DFT results

Calculations on AgSr₂ (space group No. 12) with r2SCAN meta-GGA (remark: metallic, and in good metals electrons carry most of the heat) yield a K/G of 1.93, a longitudinal acoustic velocity of 2.85 km s⁻¹, a shear wave velocity of 1.58 km s⁻¹, an average sound velocity of 1.76 km s⁻¹, a Debye temperature T_D of 153 K and a κ_L,min of 0.29 W/m·K. With r²SCAN+rVV10, we obtain for I₆Na₅Rb (space group No. 12) an electric field gradient (EFG) V_zz at rubidium nuclei of 0.55 ×10²¹ V/m², a rubidium electric field gradient (EFG) asymmetry parameter of 0.65, a magnitude of C_Q(Rb) of 1.76 MHz and a frequency of the uppermost Rb NQR line of 0.940 MHz. With r2SCAN meta-GGA, we obtain for Nb2FeRuAs2 (space group Pm) a hull distance of 59 meV atom⁻¹, a cohesion energy of 5.43 eV atom⁻¹ and a calculated density of 8.36 g/cm3. Calculations on CaO₂ (space group No. 33) with r²SCAN shifted to the HSE06 gap yield a static index of refraction (electronic only) of 1.75, an electronic contribution to the dielectric constant of 3.05, a 589 nm refractive index of 1.77, a long-wavelength refractive-index anisotropy of 0.086, a double refraction for 589 nm light of 0.091 and an Abbe coefficient of 51. Measurements on CaO2 (tetragonal, I4/mmm) find a refractive index of 1.895 (at 589 nm). Calculations on Hf₆Rh₅Ru (space group No. 65) with r2SCAN meta-GGA yield a reflectivity for light of wavelength 450 nm of 34 %, a reflectivity for light of wavelength 550 nm of 34 %, a reflectivity for light of wavelength 633 nm of 50 % and a reflectivity for light of wavelength 650 nm of 53 %. Calculations on Rb2TlPaI8 (space group P-1) with r²SCAN+rVV10 yield a hull distance of 27 meV atom⁻¹, a cohesion energy of 3.07 eV atom⁻¹, a calculated density of 4.94 g/cm3 and a formation enthalpy with spin-orbit coupling of -1.178 eV atom⁻¹. With r²SCAN+rVV10, we obtain for Mg3InTe4 (space group I-42m) a σ_abs/V for a small spherical nanoparticle in water at λ = 400–700 nm of 6.2 μm²/μm³ and a σ_abs/V for a small spherical nanoparticle in water at λ = 700–1350 nm of 1.6 μm²/μm³. With r²SCAN + spin-orbit coupling, we obtain for C₂₄H₂₀BCs (space group No. 121) an energy separation of the spin-split valence bands of 0.00 meV and a spin splitting Δ_CB of 0.00 meV. With r2SCAN meta-GGA, we obtain for CuRhY (space group No. 187) a Drude plasma frequency of 4.31 eV, an RMS Fermi velocity of 5.23 ×10⁵ m/s, a product of resistivity and mean free path of 14.1 ×10⁻¹⁶ Ω m², a lowest plasma frequency ω_p of 3.65 eV, a max. plasma freq. of 4.60 eV and a product of bulk resistivity and mean free path (ρ_0λ) along the optimal axis of 12.4 ×10⁻¹⁶ Ω m². Calculations on AuLa₈Zn₂ (space group No. 12) with r2SCAN meta-GGA yield a shear modulus G of 13.6 GPa, an E of 36.4 GPa, a Poisson's ratio (μ) of 0.34, a calculated density of 6.94 g/cm3, a bulk modulus −V(∂P/∂V) of 37.2 GPa and a universal anisotropy index A^U of 0.89. With r²SCAN+rVV10, we obtain for HfIn₃Te₈Y₃ (space group No. 166) a reflectivity for light of wavelength 450 nm of 40 %, a reflectivity for light of wavelength 550 nm of 39 %, a reflectivity for light of wavelength 633 nm of 37 % and a reflectivity for light of wavelength 650 nm of 37 %. Calculations on Br₆CoCsY (space group No. 5) with r²SCAN+U+rVV10 yield an electric field gradient (EFG) V_zz at cobalt nuclei of 7.54 ×10²¹ V/m², a cobalt electric field gradient (EFG) asymmetry parameter of 0.23, a magnitude of C_Q(Co) of 76.6 MHz and a frequency of the uppermost Co NQR line of 16.3 MHz. Calculations on diaspore (AlHO₂) (space group No. 62) with r2SCAN meta-GGA yield a formation energy from the elements of -2.50 eV atom⁻¹. When AlHO2 (Pnma) is measured, the formation enthalpy is -1000 kJ/mol, or -2.59 eV/atom (evaluated fit to measured solubilities and phase equilibria). Calculations on AlAuGa (space group No. 216) with r2SCAN meta-GGA yield a bulk modulus B of 110 GPa. With r2SCAN meta-GGA, we obtain for Sc3Ir7P4 (space group C2/m) a ⟨V_Bader⟩(Sc) of 9.9 Å^3, a ⟨V_Bader⟩(Ir) of 17.9 Å^3 and a ⟨V_Bader⟩(P) of 13.3 Å^3. Calculations on BiCsHIn (space group No. 156) with HSE06 hybrid DFT yield a computed bandgap of 0.46 eV.